First-principles data

When intermetallic Co₃Au in Pm3̄m, no. 221 is calculated with DFT (r2SCAN), the elastic constant C12 is 146.5 GPa, the elastic constant C44 is 119.8 GPa, the largest spin moment on one atom is 2.008 μB, the Poisson's ratio (Hill average) is 0.294, the longitudinal speed of sound in a polycrystal is 4.935 km/s and the transverse speed of sound in a polycrystal is 2.664 km/s.
We ran RPBE on the indium gallium arsenide InGa₂As₃ in I4̄m2, no. 119 ((001) biaxial strain, ε_∥ = +1.6%, ε_⊥ = 0) and found that its lowest optical phonon at the zone centre (negative if imaginary) is 57.85 cm⁻¹.
When WReSe₂Te₂ in P6̄m2, no. 187 is calculated with rev-vdW-DF2, the formation energy is -0.1 eV/atom.
We ran DFT (r2SCAN) on Pt4SiGe3 in Pm (+0.5% biaxial strain in the (100) plane) and found that its calculated band gap is 0.0 eV.
We ran DFT (r2SCAN) on NaBaIn2GaP4 in P-42m (-4.5% uniaxial strain along [001]) (remark: doubtful) and found that its density of states within about 0.2 eV of the Fermi level is 0.027 states/eV per atom.
We ran HSEsol on Ba2TiSnO6 in P4mm (+0.5% biaxial strain in the (001) plane) and found that its calculated smallest direct gap is 4.188 eV.
We ran DFT (r2SCAN) on intermetallic LiIrSc₂ in Fm3̄m, no. 225 and found that its volume is 17 Å³/atom.
We ran GW (G₀W₀@PBEsol) on H2HfTeO6 in R-3 and found that its calculated smallest direct gap is 4.257 eV.
We ran DFT (PBE) on the copper gallium silicide CuGaSi in F4̄3m, no. 216 and found that its elastic constant C44 is 16.73 GPa, its Poisson's ratio (Hill average) is 0.425, its longitudinal speed of sound in a polycrystal is 4.385 km/s, its transverse speed of sound in a polycrystal is 1.588 km/s and its elastic Debye temperature is 210.6 K.
We ran SevenNet-l3i5 (machine-learned potential) on B2 TiRu in Pm-3m and found that its volume is 15 Å³/atom. When TiRu (Pm-3m) is measured, the volume is 14.42 Å³/atom (diffraction).
We ran MACE-MPA-0 (machine-learned potential) on ZnHfO3 in R3c (remark: doubtful) and found that its lowest optical phonon at the zone centre (negative if imaginary) is 42.53 cm⁻¹.
When the rubidium manganese vanadium oxide RbMnVO₄ in R3̄, no. 148 is calculated with PBE+U, the formation energy is -2.3 eV/atom.